First-principles data

crystal  space group  case  functional  remark  result  experiment
RbBrF6  R-3m, rhombohedral  -  HSE06  -  E_form -1.45 eV atom⁻¹  -
MgSnSe2  P-3m1  -  r2SCAN  -  E_form -0.84 eV atom⁻¹  -
Ca2MgSe3  Immm, orthorhombic  -  rev-vdW-DF2  -  mh* (harmonic average over directions) 0.388 m_0  -
MoZr2TiN4  Pmm2, orthorhombic  -  PBEsol  without LO-TO splitting  highest phonon wavenumber at q = 0 (without LO–TO splitting) 580 1/cm  -
K2TlVSe4  I-42m, tetragonal  -  r2SCAN  without LO-TO splitting  highest phonon wavenumber at q = 0 (without LO–TO splitting) 374 1/cm  -
ordered MoS0.5SeTe0.5  R3m, rhombohedral  biaxially strained by -2.4% in the (0001) plane  LC-ωPBE  -  calculated direct band gap 4.855 eV  -
ScAl2N3  P3m1, trigonal  P = 16 GPa  HSE06  -  calculated band-gap energy 4.18 eV  -
Na2ScCl5  P4/mmm, tetragonal  -  PET-OMat-S (machine-learned potential)  without LO-TO splitting  highest phonon wavenumber at q = 0 (without LO–TO splitting) 360 1/cm  -
VNb2  I4/mmm, tetragonal  -  rev-vdW-DF2  -  DOS near EF (about ±0.2 eV) 1.601 states/eV per atom; ⟨vF⟩ 3.815 10⁵ m/s  -
Cs2SrMg2S4  C2/m, monoclinic  -  r2SCAN  -  static εr 8.1  -
Ru2Ni  P-62m, hexagonal  -  HSE06  -  DOS near EF (about ±0.2 eV) 0.856 states/eV per atom  -
Pd2CuZn5  I4/mmm  -  PBEsol  -  intrinsic resistivity at 300 K 7.9 uOhm cm  -
NiRh2  I4/mmm, tetragonal  -  PBEsol  -  Debye temperature (elastic) 489.4 K  -
Ge  Cmcm  -  HSE06  -  volume per atom 23.0 Å^3/atom  Ge (Fd-3m): volume 22.63 Å³/atom (diffraction)
HfCr2SiC4  P3m1, trigonal  -  optPBE-vdW  -  E_form 0.13 eV atom⁻¹  -
Ge3Si6C  R3m, rhombohedral  -  r2SCAN  without LO-TO splitting  highest phonon wavenumber at q = 0 (without LO–TO splitting) 732 1/cm  -